Simulation summary

Al3PAs2 (I-4m2), +1.6% biaxial strain in the (110) plane by GFN1-xTB (tight binding) -> strain energy 2.816 meV atom⁻¹, average in-plane stress (σxx + σyy)/2 (tensile > 0) 1.277 GPa
Ba₂AuCu (R3m), -2.4% [11̄00] uniaxial strain by hybrid DFT (HSE06) -> DOS near EF (about ±0.2 eV) 0.516 states/eV per atom, average electron speed at the Fermi level 3.773 10⁵ m/s, strain energy 2.587 meV atom⁻¹, stress along the uniaxial loading direction (positive for tension) -0.823 GPa
TiMoRu₃Ni₃ (P4mm) by DFT (PBEsol) (remark: doubtful: the k-mesh, or the interpolation on it, may be too coarse) -> EPC constant λ 0.380
RbScC2S2O4 (P-1) by DFT (r2SCAN) -> ⟨ε∞⟩ 3.237, zero-frequency electronic refractive index (directional average) 1.799
YLu₃Sb₂Se₂ (Cm) by DFT (PBEsol) -> DOS near EF (about ±0.2 eV) 0.384 states/eV per atom, G_VRH 44.72 GPa, VRH Young's modulus 112.3 GPa, Poisson's ratio (Voigt–Reuss–Hill average) 0.256, polycrystalline P-wave velocity 3.985 km s⁻¹, aggregate shear-wave velocity VS 2.284 km s⁻¹
Ba₄N₂HBr (R3̄m), under biaxial strain of +0.75% in the (0001) plane by hybrid DFT (HSE06) -> computed band gap 1.99 eV
rhombohedral Al₄C₃, under biaxial strain of -1% in the (101̄0) plane by PET-OMAD-S (machine-learned potential) -> mean atomic volume 11.3 Å3/atom; vs lab value: unstrained Al4C3 (R-3m): volume 11.42 Å³/atom (diffraction)
Cd₃In₂GaP₃Se₃ (Cm), under biaxial strain of -0.8% in the (010) plane by hybrid DFT (HSE06) -> lowest optical phonon frequency at Γ (imaginary shown as negative) 46.76 cm-1